DFT results

- As2 Zn1 [P4₃2₁2]: HSE06 formation energy from the elements -0.2 eV per atom [measured: As2 Zn1 (P21/c): formation enthalpy = -73.61 kJ/mol (emf of a molten-salt cell)]